DFT results

- CuZn2AlSe4 [I-42m]: r2SCAN meta-GGA volume 22.2 Å³ per atom
- SrSc2Se4 [Fd-3m]: PET-OMAD-S (machine-learned potential) formation energy -1.70 eV per atom
- Hg2Zn2Se3Te [Cm]: M06-SX calculated band gap 0.88 eV
- TiNb3C2P2 [P3m1]: optPBE-vdW formation energy -0.93 eV per atom
- Zr2MoWGe4Si4 [C222]: PET-OMat-S (machine-learned potential) formation energy -0.31 eV per atom
- LuPd2Sn [Fm-3m], using the ScPd2Sn cell parameters: GGA-PBEsol electron-phonon coupling constant λ 0.613, electrons' mean free path at 300 K 4.704 nm; vs measured: unstrained LuPd2Sn (Fm-3m): electron–phonon coupling constant 0.58 (polycrystal, by McMillan's formula, inverted McMillan formula from Tc and the Debye temperature)
- KNaZn2Bi2 [P4mm]: GGA-PBEsol formation energy -0.21 eV per atom
- Zn2ZrO4 [Imma]: PET-MAD-S 1.6 (machine-learned potential) bulk modulus 156 GPa
- Mg2Zn4S3Te3 [P3m1]: GGA-PBEsol hole mass (harmonic mean over directions) 0.342 m_e, shear modulus (Hill average) 20.12 GPa, Young's modulus (Hill average) 53.66 GPa, elastic constant C11 84.13 GPa, elastic constant C12 39.74 GPa
- Al3BP3Sb [Pmm2]: BEEF-vdW volume 20.4 Å³ per atom
- rutile VO2 [P42/mnm], at 5 GPa: HSE12s magnetic moment 0.33 μB per atom
- MgCd2HgO4 [R3m]: HSE06 hybrid DFT (remark: doubtful: it includes the strain energy of another functional's geometry) formation energy -1.17 eV per atom
- Ti3Co [P63/mmc]: GGA-PBEsol calculated band gap 0.00 eV; vs measured: Ti3Co (phase not stated): band gap 0 eV (a metal, no gap)
- CaY2SnO6 [R3], (10-10) plane strained biaxially by +1.5%: r2SCAN meta-GGA lowest optical phonon at the zone centre (negative if imaginary) 146.8 cm⁻¹
- Ga3Al3P5As [P3m1]: DD-RSH-CAM calculated band gap 2.15 eV
- Cd3Ga3Sb3SeS2 [Cm]: HSE06 hybrid DFT mean distance from Se to its 4 nearest neighbours 2.644 Å, mean distance from S to its 4 nearest neighbours 2.545 Å
- ordered In0.25Al0.75N [P3m1], under uniaxial strain of +1% in the [0001] direction: r2SCAN meta-GGA lattice constant a 3.196 Å, lattice constant c 10.57 Å, density 4.472 g/cm³, mean distance to the nearest neighbour 1.916 Å, shortest distance from N to its first shell of neighbours 1.873 Å, longest distance from N to its first shell of neighbours 2.073 Å
- OsCuAl [P4/nmm]: r2SCAN meta-GGA volume 13.1 Å³ per atom
- hexagonal Gd2O3 [P-3m1], +2.25% shear strain between [1-100] and [0001]: HSE06 hybrid DFT (remark: without LO-TO splitting) highest zone-center phonon 481 cm⁻¹; vs measured: unstrained Gd2O3 (Ia-3): highest zone-centre phonon 569 cm⁻¹ (powder, Raman)
- Ba3Sc2ZrO9 [P-3m1]: HSE06 hybrid DFT density of states within about 0.4 eV of the Fermi level 0.591 states/eV per atom, shear modulus (Hill average) 70.28 GPa, Young's modulus (Hill average) 180.0 GPa, elastic constant C11 224.7 GPa, elastic constant C12 88.36 GPa, elastic constant C13 96.14 GPa
- HfZrGe2As2 [P4mm]: SevenNet-l3i5 (machine-learned potential) formation energy -0.73 eV per atom
- LaYIr4 [F-43m]: GGA-PBEsol bulk modulus 205 GPa
- CaNi2InZn2 [P-3m1]: MACE-MPA-0 (machine-learned potential) shear modulus (Hill average) 31.88 GPa, Young's modulus (Hill average) 82.21 GPa, elastic constant C11 140.2 GPa, elastic constant C12 57.06 GPa, elastic constant C13 35.72 GPa, elastic constant C33 79.55 GPa
- YNi4Sn [Cmmm]: r2SCAN meta-GGA lowest optical phonon at the zone centre (negative if imaginary) 91.99 cm⁻¹